[PBE] rutile ZnF2 (remark: doubtful: it relaxed to a cell whose proportions differ from the given one's by over 8%): volume = 12.2 Å³ per atom; vs measured: volume 11.56 Å³/atom (293 K, diffraction)
[PBE+D3(BJ)] zinc-blende ZnTe: calculated band gap = 1.31 eV; vs measured: band gap 2.25 eV (cubic, 300 K)
[SevenNet-0 (machine-learned potential)] HgBe7S6Te2 (P3m1): volume = 17.7 Å³ per atom
[PET-OMAD-S (machine-learned potential)] MgAg6Cl8 (Fm-3m), under biaxial strain of -1.6% in the (110) plane: energy relative to the unstrained cell = 1.440 meV/atom, mean in-plane stress, positive in tension = -0.656 GPa
[PET-OMat-S (machine-learned potential)] TaNbC2 (P-6): shear modulus (Hill average) = 116.6 GPa, Young's modulus (Hill average) = 302.1 GPa, elastic constant C11 = 370.6 GPa, elastic constant C12 = 192.5 GPa, elastic constant C13 = 134.0 GPa, elastic constant C33 = 574.3 GPa
[WC] Cs2Rb2NCl (Pm) (remark: doubtful): density of states within about 0.4 eV of the Fermi level = 0.243 states/eV per atom
[r2SCAN] ZrTiCo2Bi2 (P-4m2) (remark: doubtful): hole mass (harmonic mean over directions) = 1.106 m_e
[PBEsol] ZnGeN2 (R3m), under biaxial strain of -1.6% in the (0001) plane: lattice constant a = 3.132 Å, lattice constant c = 15.89 Å, density = 6.124 g/cm³, mean distance to the nearest neighbour = 1.861 Å, shortest distance from N to its first shell of neighbours = 1.773 Å, longest distance from N to its first shell of neighbours = 2.075 Å
[SevenNet-l3i5 (machine-learned potential)] SnGe4Pb (C2) (remark: without LO-TO splitting): highest zone-center phonon = 190 cm⁻¹
[HSE03] CsBiTi2O6 (P4/mmm) (remark: doubtful): calculated band gap = 2.62 eV
[PBEsol] orthorhombic tridymite (SiO2) (C2221), under biaxial strain of +0.75% in the (001) plane: volume = 15.6 Å³ per atom; vs measured: unstrained SiO2 (C2221): volume 15.08 Å³/atom (diffraction)
[GW (G₀W₀@PBE)] alpha-SnS, under biaxial strain of +3% in the (100) plane (remark: doubtful): calculated band gap = 1.39 eV; vs measured: unstrained SnS (orthorhombic, Pnma): band gap 1.07 eV (ceramic)
[LDA] Cd2BiAsS6 (P-31c) (remark: doubtful: it includes the strain energy of another functional's geometry): formation energy = -0.27 eV per atom
[PET-OMAD-S (machine-learned potential)] NaBe2Ge2 (P4/nmm): volume = 15.2 Å³ per atom
[PBEsol] Hf3MoN4 (Cmmm): density of states within about 0.2 eV of the Fermi level = 0.278 states/eV per atom, shear modulus (Hill average) = 172.9 GPa, Young's modulus (Hill average) = 434.0 GPa, Poisson's ratio (Hill average) = 0.255, longitudinal speed of sound in a polycrystal = 6.377 km/s, transverse speed of sound in a polycrystal = 3.658 km/s
[PET-OMat-S (machine-learned potential)] MgTl2C2 (P-3m1): volume = 17.3 Å³ per atom